an estimate of Ce³⁺'s light (PBEsol ΔSCF and a learned potential's force constants, scaled to measurement) predicts that Ba2Br4CaO5Si2 (P4212) (remark: in a strongly distorted host) has a predicted energy of the 5d–4f luminescence of Ce³⁺ of 3.20 eV. r²SCAN+rVV10 predicts that the (100) surface of Li4CuGa2SbS8 (Pc) has a specific surface energy of 0.5 J m-2. r²SCAN with the coupling to phonons gives HoBeSi (P-6m2) a r2SCAN Sommerfeld coefficient of 3.46 mJ/(mol K²). r²SCAN+rVV10 gives the cesium cobalt germanide CsCo4Ge3 (P4/mmm) a maximum local magnetic moment of 0.91 μB, a magnetic polarization J of 0.00 T, a modulus of the electron spin polarization P(E_F) of 0.00 % and an energy of the lowest non-ferromagnetic order relative to the ferromagnetic state of -26 meV per magnetic atom. r2SCAN meta-GGA predicts that Y2O2(O2) (C2/m) has a V/N of 13 Å³/atom. Experiment gives Y2O2(O2) (P21/c) a volume of 17.16 Å³/atom (diffraction). r2SCAN meta-GGA predicts that ZnIn2Se2S2 (F-43m) has a G of 28 GPa and a modulus of elasticity of 75 GPa. revTPSS predicts that Ti3Re2AgCd intermetallic (Cmmm) has a V/N of 16 Å³/atom. r2SCAN meta-GGA predicts that CrFe2Pd4 intermetallic (C2/m) (remark: the magnetic order is undecided) has a magnetic moment per atom of 0.5 Bohr magnetons per atom. r2SCAN meta-GGA gives B2LaO6Sc (R-3) a static ε_r of 17. r2SCAN meta-GGA predicts that K4V2O7 (P212121) has a ρ of 2.54 g/cc, an energy above the convex hull of competing phases of -12 meV atom⁻¹ and an E_coh of 4.98 eV atom⁻¹. DFT (PBEsol) predicts that the barium copper cobalt sulfide Ba2Cu3CoS4 (C222) has a ρ of 6.00 g/cc, an energy above the convex hull of competing phases of 152 meV atom⁻¹ and a DOS(E_F) of 0.58 per eV per atom. r2SCAN meta-GGA predicts that the zirconium niobium manganese germanide Zr3Nb2MnGe3 (Immm) has a bulk modulus B_0 of 136 GPa. G0W0@r²SCAN predicts that La2MgN4Si (P21/m) has a one-shot GW band gap of 2.13 eV. r2SCAN meta-GGA predicts that the titanium vanadium germanide TiV4Ge3 (I4/mcm) has a bulk modulus B_0 of 125 GPa. r2SCAN meta-GGA predicts that KSc2Os (P4/nmm) has a ρ of 3.70 g/cc, an energy above the convex hull of competing phases of 134 meV atom⁻¹, an E_coh of 4.45 eV atom⁻¹ and a DOS(E_F) of 0.58 per eV per atom. BEEF-vdW, on RPBE's structures gives a (11-20) slab of nickel beryllium silicide Ni4Be3Si (R-3m) (slab: large) an adsorption energy ΔE_Cl calculated with the BEEF-vdW functional of -1.25 eV, a ΔE_OH* (BEEF-vdW) of -0.85 eV and a ΔΔE_ads(Cl − OH) from DFT with BEEF-vdW of -0.39 eV.